Simulation summary

LaNi12B6 (Cmc21)
functional: optB88-vdW
spin magnetic moment of Ni: 0.00 μB

gaspéite (NiCO₃)
functional: r2SCAN
spin magnetic moment of Ni: 1.67 μB
measured: ordered moment = 1.9 μB (for Ni, at 4.5 K, by neutron diffraction, on a powder)

L21 Ni₂MnIn
functional: PBE
spin magnetic moment of Ni: 0.35 μB
spin magnetic moment of Mn: 3.54 μB
measured: ordered moment = 0.2 μB (for Ni, 50 K, neutron powder diffraction), ordered moment = 3.7 μB (for Mn, 15 K, XMCD)

wolframite NiWO₄
functional: PBE+U
spin magnetic moment of Ni: 1.73 μB
measured: ordered moment = 2.25 μB (single crystal, for Ni, single-crystal neutron diffraction)

L21 Ni₂ZrAl
functional: MS2
spin magnetic moment of Ni: 0.42 μB

infinite-layer LaNiO₂
functional: vdW-DF-cx
spin magnetic moment of Ni: 0.60 μB

CdCl2-type NiCl2 (R-3m)
functional: BEEF-vdW
spin magnetic moment of Ni: 1.50 μB
measured: ordered moment = 2.11 μB (for Ni)

trirutile-type NiTa₂O₆
functional: HSE06+D3
remark: D3 may have made this false
spin magnetic moment of Ni: 1.72 μB
measured: ordered moment = 1.6 μB (for Ni, 1.5 K, neutron powder diffraction)

Ni₂VGa (Fm3̄m, cubic)
functional: optB88-vdW
spin magnetic moment of Ni: 0.00 μB
spin magnetic moment of V: 0.00 μB

Ni2SiO4 (Fd-3m)
functional: HSEsol
spin magnetic moment of Ni: 1.70 μB
measured: Ni2SiO4 (Pnma): ordered moment = 2.03 μB (for Ni, 2 K, neutron powder diffraction)

Ni₂P (P6̄2m, hexagonal)
functional: PBE
spin magnetic moment of Ni: 0.00 μB

Heusler Ni₂HfAl (Fm3̄m, cubic)
functional: revTPSS
spin magnetic moment of Ni: 0.00 μB

columbite NiNb₂O₆
functional: HSEsol
spin magnetic moment of Ni: 1.70 μB

Heusler Ni₂TiGa (Fm3̄m, cubic)
functional: AM05
spin magnetic moment of Ni: 0.00 μB
spin magnetic moment of Ti: 0.00 μB

1T-NiTe₂
functional: B3LYP
spin magnetic moment of Ni: 0.51 μB

C16 Zr₂Ni (I4/mcm, tetragonal)
functional: vdW-DF2
spin magnetic moment of Ni: 0.00 μB